First-principles data

At the GGA-PBEsol level, Ga4AlAs3Sb2 (Imm2) (+1.5% (100) biaxial strain) shows a strain energy of 4.268 meV per atom and a half-trace of the in-plane stress tensor (compression negative) of 1.857 GPa. At the r²SCAN level, TaW6 (C2/m) shows an avg. NN distance at the Ta site (8 neighbors) of 2.776 Å. At the revTPSS level, Mg6Ag2Ga (P-3m1) shows a computed band gap E_g of 0.0 eV. At the HSE level, SnGeO2 (P4/nmm) shows a computed min. direct gap of 1.401 eV. At the GW (G₀W₀@HSE06) level, vacancy-ordered double perovskite Rb2PtCl6 (Fm-3m) (+1% (001) biaxial strain) shows a computed band gap E_g of 4.8 eV. According to r²SCAN, La2HfRh4Si3 (P-4m2) (in the La2HfRh4Ge3 lattice) has a mean nearest-neighbor separation of 2.669 Å and an average Si-site bond length (first coordination sphere) of 2.523 Å. According to PET-OMat-S (machine-learned potential), Cr4BC (P4/mbm) has a volume of 9 Å3/atom. At the GGA-PBEsol level, Ca2CdSn (Fm-3m) shows an optical reflectance for 589 nm light of 54.30 %, a n(589 nm) of 2.463, an optical constant k at λ = 589 nm of 3.093, a n(193 nm) of 0.678 and an optical constant k at λ = 193 nm of 1.429. At the GGA-PBEsol level, HgMg4O5 (I4/mmm) shows a heat of formation of -2.2 eV/atom. According to rSCAN, CdPb4Se5 (I4/mmm) has a harmonic mean of the directional hole effective masses of 0.242 m0. At the PBEsol+DMFT level, MnCu4Zn5 (P4/mmm) shows a max. long-lived d moment (PM state) of 2.719 μ_B and a largest instantaneous d-shell magnetic moment of 3.057 μ_B. According to GGA-PBEsol, V2TaNbO8 (Pnc2) (at 12 GPa) (remark: doubtful: differences from other cells or methods may come from unequal k-meshes, smearings or other settings) has a largest local spin magnetic moment μ_spin of 1.238 μ_B. At the DFT-LDA level, TiCl2 (Fmm2) ((010) biaxial strain, ε_∥ = +1%, ε_⊥ = 0) shows a harmonic mean of the directional hole effective masses of 1.216 m0, a strain energy of 1.743 meV per atom and a half-trace of the in-plane stress tensor (compression negative) of 1.878 GPa. At the DFT-LDA level, PbBeZn2S4 (P3m1) (on the lattice of PbBeZn2Se4) shows a conduction-band effective mass of 1.04 m0. At the r²SCAN level, Sr2YFeO6 (Fm-3m) shows a heat of formation of -2.7 eV/atom. According to HSE06+D3, C9H6CrO3 (P21/m) (at 3 GPa) has a volume of 10 Å3/atom. In experiments on C9H6CrO3 (P21/m) at ambient pressure, the volume is 11.10 Å³/atom (100 K, diffraction). At the GGA-PBEsol level, Pd2In3 (P-3m1) (-3% (10-10) biaxial strain) (remark: doubtful) shows a strain energy of 21.48 meV per atom. According to rMS-RPBEl, Nb3C4 (Immm) has a near-Fermi-level density of states (DOS, window half-width ≈ 0.2 eV) of 0.437 states/eV per atom. At the r2SCAN-L level, Ta4Mo3 (P6/mmm) shows a volume of 18 Å3/atom. At the PET-OMAD-S (machine-learned potential) level, Be2Sn2P3Bi (C2) (remark: without LO-TO splitting) shows a highest-frequency Γ mode without LO–TO splitting of 583 cm^-1. According to GGA-PBEsol, CoNb6 (I4/mmm) (-0.75% strain applied along the [001] axis) has a volume of 16 Å3/atom. According to GFN1-xTB (tight binding), In8N7Sb (P-4m2) has a volume of 19 Å3/atom. According to r2SCAN+D3(BJ), IrSeBr (Pmmn) (at 3 GPa) has a volume of 22 Å3/atom. According to GGA-PBEsol, LaAlS3 (R-3c) (-3% strain applied along the [1-100] axis) has a strain energy of 3.883 meV per atom and a σ (uniaxial, tension positive) of -2.218 GPa. At the r2SCAN+D3(BJ) level, C3F6 (P-1) (under 4 GPa) shows an a of 5.512 Å, a cell parameter along the b axis of 5.840 Å, a unit-cell edge length c of 6.014 Å, a ρ of 2.692 g/cc, a mean nearest-neighbor separation of 1.323 Å and a shortest F–neighbor distance in the first coordination shell of 1.299 Å. At the HSE06+D3 level, C2I4O2Pt2 (C2/c) (at 4 GPa) shows a longest C bond length in the first coordination shell of 1.137 Å and a volume strain ε_V of -22.60 %. At the HISS level, TaGe2 (Pnma) (+1.5% strain applied along the [100] axis) shows a near-Fermi-level density of states (DOS, window half-width ≈ 0.4 eV) of 0.338 states/eV per atom. According to SCAN, C20H17ClN2O4 (P1) (at 8 GPa) (remark: doubtful) has a conduction-band effective mass of 3.06 m0. According to r²SCAN, Bi3Sb2Se2 (C2/m) has an avg. NN distance at the Se site (5 neighbors) of 3.125 Å. According to MACE-MPA-0 (machine-learned potential), Cd2Zn2TeS3 (Cm) has a lowest optical-branch frequency at the BZ center (negative for an imaginary mode) of 45.71 cm^-1. At the vdW-DF-C09 level, Cr3W6Mo2 (C2/m) shows a computed band gap E_g of 0.0 eV. At the PBEsol+D3(BJ) level, SbGaO2Se (P4mm) (-1.5% (001) biaxial strain) shows a volume of 16 Å3/atom.